Simulation summary

trigonal tellurium (P3_121, trigonal)
functional: r2SCAN+D3(BJ)
Hill shear modulus: 15.47 GPa
Young's modulus E in the Hill approximation: 37.66 GPa
elastic stiffness coefficient c11: 30.45 GPa
elastic stiffness coefficient c12: 7.20 GPa
elastic stiffness coefficient c13: 21.70 GPa
elastic stiffness coefficient c33: 70.33 GPa
measured: shear modulus 15.7 GPa (A8), Young's modulus 41.2 GPa (A8), C11 33 GPa (single crystal), C12 8.6 GPa (trigonal, single crystal, constant electric field), C13 24.9 GPa (single crystal), C33 71 GPa (single crystal)

cubic lead monoselenide (PbSe) (Fm-3m, cubic), with the lattice vectors of PbS
functional: LDA
Hill shear modulus: 38.66 GPa
Young's modulus E in the Hill approximation: 101.3 GPa
elastic stiffness coefficient c11: 231.9 GPa
elastic stiffness coefficient c12: 17.67 GPa
elastic stiffness coefficient c44: 16.32 GPa
Hill-averaged Poisson ratio: 0.310
measured: unstrained PbSe (Fm-3m): shear modulus 26.2 GPa (isotropic average of measured elastic constants), C11 123.7 GPa (300 K), Poisson's ratio 0.28; unstrained PbSe (clausthalite, Fm-3m): Young's modulus 66.9 GPa; unstrained PbSe (rock salt, Fm-3m): C12 19.7 GPa (77.4 K), C44 15.9 GPa (298 K)

orthorhombic GdPt2AgZn2 (Imm2, orthorhombic)
functional: PET-OMat-S (machine-learned potential)
Hill shear modulus: 45.65 GPa
Young's modulus E in the Hill approximation: 120.7 GPa

SrCaO2 (R-3m), at 4 GPa
functional: PBEsol
Hill shear modulus: 77.49 GPa
Young's modulus E in the Hill approximation: 192.7 GPa
elastic stiffness coefficient c11: 220.1 GPa
elastic stiffness coefficient c12: 72.22 GPa
elastic stiffness coefficient c13: 80.65 GPa

trigonal TlAlPAs (P3m1, trigonal)
functional: PET-OMAD-S (machine-learned potential)
Hill shear modulus: 26.37 GPa
Young's modulus E in the Hill approximation: 69.17 GPa
elastic stiffness coefficient c11: 96.19 GPa
elastic stiffness coefficient c12: 48.33 GPa
elastic stiffness coefficient c13: 34.42 GPa
elastic stiffness coefficient c33: 124.2 GPa

rhombohedral Al5P3As2 (R3m, rhombohedral)
functional: SevenNet-l3i5 (machine-learned potential)
Hill shear modulus: 36.93 GPa
Young's modulus E in the Hill approximation: 95.92 GPa
elastic stiffness coefficient c11: 140.4 GPa
elastic stiffness coefficient c12: 57.23 GPa
elastic stiffness coefficient c13: 44.17 GPa
elastic stiffness coefficient c33: 142.2 GPa

monoclinic Sn3CO8 (C2, monoclinic)
functional: MACE-MPA-0 (machine-learned potential)
Hill shear modulus: 41.77 GPa
Young's modulus E in the Hill approximation: 109.8 GPa

monoclinic In2TeS (Cm, monoclinic)
functional: PET-MAD-S 1.6 (machine-learned potential)
Hill shear modulus: 16.36 GPa
Young's modulus E in the Hill approximation: 40.18 GPa
ω_max(Γ) of the simulation cell: 300.3 1/cm
ΔE relative to the Pmn21 configuration: -3.165 meV atom⁻¹
Hill-averaged Poisson ratio: 0.228
polycrystalline longitudinal elastic wave velocity vl: 2.890 km/s